Computed values

crystal & symmetry & case & method & polycrystalline longitudinal sound velocity [km/s] & transverse elastic wave velocity in the polycrystal [km/s] & elastic Debye temperature θ$_D$ [K] & measured \\
\hline
B$_6$V$_2$Zr & R$\bar{3}$m & - & DFT-PBEsol & 10.13 & 6.360 & 1020 & - \\
rock-salt silver monochloride & Fm$\bar{3}$m & - & DFT-PBEsol & 3.385 & 1.149 & 142.9 & longitudinal speed of sound = 3.132 km/s (rock salt, 293 K, Hill average of single-crystal constants, ultrasonic pulse), transverse speed of sound = 1.206 km/s (rock salt, 300 K, Hill average of single-crystal constants, ultrasonic pulse), Debye temperature = 183 K \\
Cs2SnI6 & Fm-3m & - & DFT-PBEsol & 1.938 & 1.043 & 99.04 & - \\
aluminium arsenide & - & +0.75% equibiaxial strain in (110) & DFT-PBEsol & 5.770 & 3.285 & 381.5 & unstrained AlAs (F-43m): longitudinal speed of sound = 5.7 km/s (approximate, derived from GaAs/AlAs superlattice line frequencies with elastic model, along growth axis, Raman folded acoustic phonons); unstrained AlAs (cubic, F-43m): Debye temperature = 417 K (300 K) \\
Zr4CN3 & Pm-3m & - & PET-OMAD-S (machine-learned potential) & 7.616 & 4.418 & 637.4 & - \\
metallic silver & - & under 9 GPa pressure & PET-OMAD-S (machine-learned potential) & 4.442 & 2.120 & 284.6 & Ag (Fm-3m) at ambient pressure: longitudinal speed of sound = 3.7 km/s (isotropic material), transverse speed of sound = 1610 m/s (298 K), Debye temperature = 225 K (compiled low-temperature limit) \\
B1 yttrium(III) nitride & - & - & PET-OMAD-S (machine-learned potential) & 7.301 & 4.505 & 609.4 & - \\
antiperovskite OPbSr$_3$ & Pm$\bar{3}$m & - & PET-OMAD-S (machine-learned potential) & 3.910 & 2.458 & 269.2 & - \\
CsCl-type caesium bromide & - & - & PET-OMAD-S (machine-learned potential) & 2.434 & 1.398 & 137.4 & longitudinal speed of sound = 2.478 km/s (CsCl type, single crystal, 298 K, Hill average of single-crystal constants, ultrasonic pulse), transverse speed of sound = 1.413 km/s (CsCl type, single crystal, 286 K, Hill average of single-crystal constants, ultrasonic pulse), Debye temperature = 151 K \\
half-Heusler AuScSn & F$\bar{4}$3m & - & DFT-PBEsol & 4.313 & 2.346 & 277.9 & - \\
antifluorite Na2S & Fm-3m & +2% biaxial strain in the (001) plane & DFT-PBEsol & 5.209 & 3.100 & 356.8 & - \\
rock-salt BaO & Fm-3m & at 1.5 GPa & PET-OMAD-S (machine-learned potential) & 4.581 & 2.512 & 304.7 & BaO (rock salt, Fm-3m) at ambient pressure: longitudinal speed of sound = 4.523 km/s (298 K, adiabatic, Hill average of single-crystal constants, ultrasonic pulse), transverse speed of sound = 2.473 km/s (280 K, adiabatic, Hill average of single-crystal constants, ultrasonic pulse), Debye temperature = 296.4 K (280 K, from elastic constants, Hill average of single-crystal constants) \\
BeHgS$_2$ & R3m & uniaxial strain ε = +3.6% along [0001] & DFT-PBEsol & 4.258 & 2.290 & 283.3 & - \\
zinc monoxide & - & -0.75% equibiaxial strain in (0001) & DFT-PBEsol & 5.936 & 2.592 & 383.8 & unstrained ZnO (P63mc): transverse speed of sound = 2.945 km/s (300 K), Debye temperature = 415 K; unstrained ZnO (hexagonal, point group 6mm, P63mc): longitudinal speed of sound = 6400 m/s (single crystal, extensional mode) \\
strontiofluorite (strontium difluoride) & - & under 3 GPa pressure & PET-OMAD-S (machine-learned potential) & 5.387 & 2.850 & 381.9 & SrF2 (Fm-3m) at ambient pressure: Debye temperature = 380 K (from elastic constants, ultrasonic elastic constants at low temperature); SrF2 (fluorite, Fm-3m) at ambient pressure: longitudinal speed of sound = 5.435 km/s, transverse speed of sound = 2.857 km/s (298 K, Hill average of single-crystal constants, ultrasonic pulse) \\
YScB4 & Pmmm & - & DFT-PBEsol & 9.607 & 6.211 & 915.9 & - \\
CuLi$_2$Sn & F$\bar{4}$3m & - & PET-OMat-S (machine-learned potential) & 4.319 & 2.489 & 329.5 & - \\
AlMoRu$_2$ & Fm$\bar{3}$m & - & PET-OMAD-S (machine-learned potential) & 6.160 & 3.010 & 419.0 & - \\
GaAl2N3 & I4/mmm & -2.25% biaxial strain in the (100) plane & DFT-PBEsol & 10.36 & 6.340 & 1026 & - \\
epsilon-cobalt monosilicide & - & under 4.5 GPa pressure & DFT-PBEsol & 7.984 & 4.418 & 672.2 & CoSi (P213) at ambient pressure: Debye temperature = 510 K (calorimetric) \\
ordered Hf$_{0.5}$Zr$_{0.5}$N & P4/mmm & - & DFT-PBEsol & 6.834 & 3.919 & 573.0 & - \\
CuIr$_3$ & Pm$\bar{3}$m & - & DFT-PBEsol & 5.032 & 2.591 & 362.2 & - \\
columbium & - & under 2 GPa pressure & PET-OMAD-S (machine-learned potential) & 4.554 & 1.610 & 210.6 & Nb (Im-3m) at ambient pressure: longitudinal speed of sound = 5.03 km/s (ultrasonic), transverse speed of sound = 2092 m/s (293 K), Debye temperature = 275 K (compiled low-temperature limit) \\
B1 potassium hydride & - & - & DFT-PBE & 4.403 & 2.711 & 312.9 & - \\
rock-salt lead monotelluride & - & - & DFT-PBE & 3.024 & 1.752 & 176.5 & longitudinal speed of sound = 2900 m/s (NaCl type), transverse speed of sound = 1610 m/s, or 1.61 km/s (300 K, ultrasonic pulse-echo), Debye temperature = 125 K (cubic, single crystal) \\
zinc-blende ZnS & F$\bar{4}$3m & - & DFT (LDA) & 5.586 & 2.912 & 365.6 & longitudinal speed of sound = 5.36 km/s (sphalerite), transverse speed of sound = 2.56 km/s (sphalerite, mean value for mineral), Debye temperature = 339 K (zincblende, calorimetric, low-temperature limit) \\
pyrite-type platinum diarsenide & - & - & PET-OMAD-S (machine-learned potential) & 4.797 & 2.688 & 340.3 & Debye temperature = 325 K (approximate) \\
CaMg7Ge4 & P-43m & - & DFT-PBEsol & 5.702 & 3.491 & 406.6 & - \\
A15 AuTa$_3$ & Pm$\bar{3}$n & - & PET-OMAD-S (machine-learned potential) & 4.013 & 1.957 & 252.9 & - \\
ordered NaI$_{0.25}$Br$_{0.75}$ & Pm$\bar{3}$m & - & DFT-PBEsol & 3.191 & 1.800 & 196.3 & - \\
RuSiW & F$\bar{4}$3m & - & DFT-PBEsol & 5.739 & 2.817 & 373.6 & - \\
Li2ZrN2 & P-3m1 & -0.8% biaxial strain in the (0001) plane & DFT-PBEsol & 8.280 & 5.215 & 797.1 & - \\